DFT results

[r²SCAN] Na2AcLuSe4 (space group No. 10): static dielectric constant = 15
[r²SCAN] SrZnCdF6 (space group No. 149), under biaxial strain of -1% in the (0001) plane: static dielectric constant = 8
[BEEF-vdW] Co3Ag2Ni (space group No. 12): volume = 14 Å³/atom
[PET-OMAD-S (machine-learned potential)] elpasolite Cs2AgInCl6 (remark: without LO-TO splitting): highest zone-center phonon = 272 cm-1 [experiment: highest zone-centre phonon 298 cm⁻¹ (powder, Raman spectroscopy)]
[PET-OMAD-S (machine-learned potential)] Ti3SnC (space group No. 221): volume = 15 Å³/atom
[GGA-PBEsol] CaRhP (space group No. 187): lowest optical phonon at the zone centre (negative if imaginary) = 147.9 cm⁻¹
[r2SCAN+SOC] CsKH2Br4 (space group No. 97): volume = 32 Å³/atom
[HSEsol] Rb4MgP2 (space group No. 166): electron effective mass = 0.24 m_e
[SCAN+rVV10] Ga4PAs2Sb (space group No. 111): volume = 23 Å³/atom
[GGA-PBEsol] Li3MoO3F3 (space group No. 146), at 1.5 GPa: static dielectric constant = 10
[r2SCAN0] chalcopyrite MgSiN2: computed smallest direct gap = 6.053 eV [experiment: MgSiN2 (Pna21): smallest direct gap 6.35 eV (film, optical transmittance)]
[LDA] HfZr2S2Se4 (space group No. 156), under biaxial strain of -0.75% in the (0001) plane (remark: doubtful: the gap is so narrow that the bands may be crossed or inverted): computed smallest direct gap = 0.811 eV